Al5P3Bi2 (space group R3m, no. 160) was studied in DFT-LDA, where its volume equals 23.8 Å³ per atom.
Within DFT (PBEsol), Li2ZrO3 (space group Cmmm, no. 65) is found to have a volume of 10.6 Å³ per atom.
Zr3S3Se2Te (space group P3m1, no. 156) was studied in rVV10, where its volume equals 25.3 Å³ per atom.
Within SevenNet-0 (machine-learned potential), BaCdOSe (space group P63mc, no. 186) (-0.75% biaxial strain in the (0001) plane) is found to have a volume of 26.4 Å³ per atom.
Sc2CuAl3 (space group R-3m, no. 166) was studied in r2SCAN meta-GGA, where its volume equals 17.0 Å³ per atom.
Within HSE06 hybrid DFT, Rb2KInI2Br2 (space group P2/m, no. 10) is found to have a volume of 44.3 Å³ per atom.
Within DFT (PBEsol), β-AgMgSb (space group P4/nmm) is found to have a volume of 21.6 Å³ per atom. Measurements on AgMgSb (I-4c2) find a volume of 22.27 Å³/atom (diffraction).
Within SevenNet-0 (machine-learned potential), NbNi4Ga (space group C2/m) is found to have a volume of 12.4 Å³ per atom.